Calculated properties

We ran sX-LDA on CaAuSb (P63mc) (+2.4% uniaxial strain along [1-100], other dimensions held) and found that its theoretical band gap is 0.00 eV.
When C40 vanadium disilicide ((11-20) in-plane biaxial strain of +1%) is calculated with GGA-PBEsol, the theoretical band gap is 0.00 eV. Experimentally, unstrained VSi2 (P6222) has a band gap of 0 eV (a metal, no gap).
We ran HSE on HfInS2 (R-3m, no. 166) and found that its theoretical band gap is 0.00 eV.
When Y3PdAg2 (P4/mmm, no. 123) is calculated with r²SCAN, the V/N is 23.0 Å³ per atom.
When SrMgBr2 (R-3m) is calculated with DFT-LDA, the stiffness matrix element C11 is 15.67 GPa, the stiffness matrix element C12 is 4.36 GPa, the stiffness matrix element C13 is 1.27 GPa, the stiffness matrix element C33 is 20.53 GPa and the stiffness matrix element C44 is -2.31 GPa.
When Ca4La4IrRu (I4/mmm, no. 139) ((001) in-plane biaxial strain of +1%) is calculated with PET-OMat-S (machine-learned potential), the E_strain is 1.862 meV/atom and the mean in-plane stress (negative in compression) is 0.813 GPa.
We ran r²SCAN on ordered TiSi0.5Ge1.5 (Amm2, no. 38) (in the unit cell of Mo2SiGe3) and found that its DOS near EF (about ±0.2 eV) is 0.749 states/eV per atom, its directionally averaged bare plasma frequency is 5.925 eV and its direction-averaged resistivity scaling figure of merit (ρ0λ) is 8.052 10⁻¹⁶ Ω m².
When Mg3CuAg2 (P4/mmm, no. 123) is calculated with r²SCAN, the ρλ figure of merit for c-axis transport is 10.01 10⁻¹⁶ Ω m².
When Nb2Ru (P-3m1, no. 164) (under an applied pressure of 6 GPa) is calculated with r²SCAN, the softest optical mode frequency at q = 0 (negative if unstable) is 177.1 1/cm.
We ran HSE on ScSeH (P-6m2, no. 187) (in the unit cell of ScSH) and found that its theoretical band gap is 1.31 eV.
When BaPtZnIn (R3m, no. 160) (uniaxial strain ε = -0.75% along [0001]) is calculated with r²SCAN, the V/N is 26.5 Å³ per atom.
When ScIn2BN4 (C2/m, no. 12) is calculated with r²SCAN (remark: doubtful), the mean electronic dielectric constant ε∞ is 10.47 and the isotropically averaged refractive index n(λ → ∞) is 3.236.
We ran GGA-PBEsol on La3FeSb (P4mm, no. 99) and found that its heat of formation is -0.51 eV per atom.
We ran revTPSS on PtSi2 (Fm-3m) and found that its heat of formation is -0.43 eV per atom.
We ran r²SCAN+D3(BJ) on Ta2Se (P4/nmm, no. 129) (uniaxial strain ε = +0.8% along [100]) and found that its c is 9.890 Å, its D_calc is 13.03 g/cm^3, its average nearest-neighbor distance is 2.720 Å, its shortest bond length from Ta to its first coordination sphere is 2.668 Å, its longest Ta bond length in the first coordination shell is 3.390 Å and its mean transverse strain ε_trans is -0.259 %. Measurements on unstrained Ta2Se (P4/nmm) find a = 3.375, c = 9.832 Å (diffraction).
We ran HSE on AgCuHgSiTe4 (I-4, no. 82) and found that its heat of formation is -0.22 eV per atom.
When ZrMo3S6Te2 (P3m1, no. 156) is calculated with r²SCAN+D3(BJ), the stiffness matrix element C33 is 53.46 GPa, the stiffness matrix element C44 is 11.82 GPa, the highest spin moment of any atom is 0.013 μB and the Poisson's ratio from the Hill-averaged bulk and shear moduli is 0.264.
We ran r²SCAN on NbS (P-6m2) and found that its heat of formation is -1.09 eV per atom.
When ZrPtPdZn (I-4m2, no. 119) is calculated with PET-OMat-S (machine-learned potential), the stiffness matrix element C44 is 62.28 GPa and the Poisson's ratio from the Hill-averaged bulk and shear moduli is 0.401.
We ran GGA-PBEsol on Al3As2Sb (P3m1, no. 156) and found that its heat of formation is -0.30 eV per atom.
When Tl2Ga2Se3Te (R3m) (+1.6% biaxial strain in the (0001) plane) is calculated with PBE0+SOC, the theoretical minimum direct energy gap is 0.820 eV.
When TiSi2-type titanium digermanide ((001) in-plane biaxial strain of -1%) is calculated with DFT-LDA, the V/N is 14.9 Å³ per atom. In the lab, unstrained TiGe2 (Fddd) shows a volume of 15.97 Å³/atom (diffraction).
We ran r²SCAN on strontium dioxide (Pna2_1, no. 33) and found that its highest zone-center phonon frequency of the computed cell is 886.0 1/cm.
We ran GGA-PBEsol on Hf2Ni2GaSb (I-42d, no. 122) and found that its hole effective mass (harmonic mean over directions) is 0.594 m_0, its Hill-averaged shear modulus GH is 83.99 GPa, its VRH Young's modulus is 211.1 GPa, its stiffness matrix element C11 is 262.0 GPa, its stiffness matrix element C12 is 86.95 GPa and its stiffness matrix element C13 is 85.61 GPa.